First-principles data

formula; space group; system; theory; remark; result; expt.
wurtzite germanium carbide(10-10) surface; P6_3mc, No. 186; 11.3 Å film, hydrogen-capped; HSE06@PBE; -; ionization potential 4.89 eV; -
GaInO3; -; thin (100)-oriented layer, about 13 Å thick (on the ordered crystal's own axes), with Al for the outermost In; HSE06@PBE; -; E_vac − E_CBM 4.21 eV; -
ZnCdMg2O4; Pmm2, No. 25; Bi dopant on a Zn site (Bi_Zn), 1 in 4; DFT-r2SCAN; -; substitution energy E_sub 3.56 eV; -
Sn3Mg2O8; C2/m, No. 12; -; PBE+D3(BJ); -; theoretical E_g^dir 2.364 eV; -
MnGa; -; (110) film, about 9 Å thick ({100} on the underlying cubic axes), with Sn for the outermost Ga; revPBE; -; "electronic density of states near the Fermi level (within about 0.2 eV) 0.516 states/eV per atom; spin polarization near E_F -19.35 %; maximum spin magnetic moment on a single atom 2.565 μB"; -
Ge7C; P3m1, No. 156; neutral C vacancy (V_C), 32-atom cell, C-rich; PET-OMat-S (machine-learned potential); -; ΔE_f -1.72 eV; -
WTeCr2O12; P4, No. 75; -; DFT-PBEsol; -; "ρ_calc 5.201 g/cc; mean nearest-neighbour (NN) spacing 1.765 angstrom; lattice constant a 5.015 angstrom; c-axis lattice parameter 7.712 angstrom; mean Cr–neighbor distance (6 nearest neighbors) 1.840 angstrom"; -
arsenic telluride; C2/m, No. 12; free-standing 2D crystal, 1 layer; DFT-HSE06; -; E_vac − E_CBM 4.04 eV; -
Pb2GeSi3C6; P31m, No. 157; -; DFT-PBEsol; -; "longitudinal wave velocity of the polycrystalline aggregate 6.842 km s⁻¹; polycrystalline shear wave velocity 4.131 km s⁻¹; elastic Debye temperature θ_D 579.6 K"; -
MgBaLi2AsPO8; P3, No. 143; -; DFT-PBEsol; -; excess enthalpy over a mechanical mixture of P-3 Li2BaMgP2O8 and P-3 Li2BaMgAs2O8 5.500 meV atom⁻¹; -
TaSi4C5; P3m1, No. 156; P dopant on a Si site (P_Si) (site 1 of 4), 1 in 16; GFN1-xTB (tight binding); doubtful: the average over energy may be far from the value at the Fermi level itself, and can even change the other way; electronic density of states near the Fermi level (within about 0.4 eV) 0.218 states/eV per atom; -
ZnCdTe2(11-20) surface; P3m1, No. 156; 6.8 Å film; HSEsol; -; E_vac − E_CBM 3.42 eV; -
Sn3Si3N8; Pm, No. 6; Bi dopant on a Si site (Bi_Si) (site 2 of 3), 1 in 6; AM05; doubtful; "total spin magnetic moment of the cell 0.428 μB; maximum spin magnetic moment on a single atom 0.073 μB"; -
ReMoS3Se; Pmn2_1, No. 31; -; PBE+D3(BJ); -; electronic density of states near the Fermi level (within about 0.4 eV) 0.425 states/eV per atom; -
GaAlS3; R3c, No. 161; -; DFT (LDA); -; "ρ_calc 3.723 g/cc; mean nearest-neighbour (NN) spacing 2.364 angstrom; lattice constant a 6.041 angstrom; c-axis lattice parameter 16.33 angstrom; mean Al–neighbor distance (6 nearest neighbors) 2.394 angstrom"; -
GaInTe2(11-20) surface; R-3m, No. 166; 8.6 Å film; DFT-r2SCAN; doubtful: it includes the strain energy of another functional's geometry; surface energy 0.26 J m⁻²; -
NiCu2Au; P2/m; -; EAM (force field); -; "modulus of rigidity (Hill average) 28.37 GPa; isotropic Young's modulus in the Voigt–Reuss–Hill (VRH) scheme 78.50 GPa; highest phonon frequency at q = 0 for the cell used in the calculation 237.4 cm^-1; excess enthalpy over a mechanical mixture of R-3m NiCu3 and R-3m NiAu3 -57.35 meV atom⁻¹; Poisson's ratio (Hill) 0.384; longitudinal wave velocity of the polycrystalline aggregate 3.507 km s⁻¹"; -
D019 AlMg3; -; -; DFT-PBEsol; -; "ρ_calc 2.018 g/cc; mean nearest-neighbour (NN) spacing 3.041 angstrom; lattice constant a 6.173 angstrom; c-axis lattice parameter 4.980 angstrom; mean Mg–neighbor distance (12 nearest neighbors) 3.077 angstrom; mean Al–neighbor distance (12 nearest neighbors) 3.067 angstrom"; -
lithium antimonate; R-3, No. 148; -; DFT-r2SCAN; -; atomic volume 11.3 Å^3/atom; LiSbO3 (Pnna): volume 10.78 Å³/atom (diffraction)
Hg6Cd2SSeTe6; Pm, No. 6; -; Stillinger-Weber (force field); -; incompressibility 45 GPa; -
VOClBr; Imm2, No. 44; -; PBE+D3(BJ); -; "electronic density of states near the Fermi level (within about 0.2 eV) 0.348 states/eV per atom; avg. Fermi velocity v_F 1.381 10⁵ m/s; spin polarization near E_F 99.96 %; maximum spin magnetic moment on a single atom 1.059 μB"; -
GaReBe4; F-43m, No. 216; neutral Ga vacancy (V_Ga), 24-atom cell, from the pure elements; DFT-PBEsol; -; ΔE_f 2.08 eV; -
tetragonal zirconia; -; N dopant on an O site (N_O), 1 in 16; DFT-PBEsol; -; "lattice constant a 3.612 angstrom; c-axis lattice parameter 5.140 angstrom; average of the 2 shortest interatomic distances from the doping site 2.088 angstrom; relative change in volume per atom 0.672 %"; -
SnFe3; -; thin (0001)-oriented layer, about 8 Å thick, with Ga for the outermost Sn; DFT-PBEsol; -; "electronic density of states near the Fermi level (within about 0.2 eV) 0.829 states/eV per atom; spin polarization near E_F -46.86 %; maximum spin magnetic moment on a single atom 2.469 μB"; -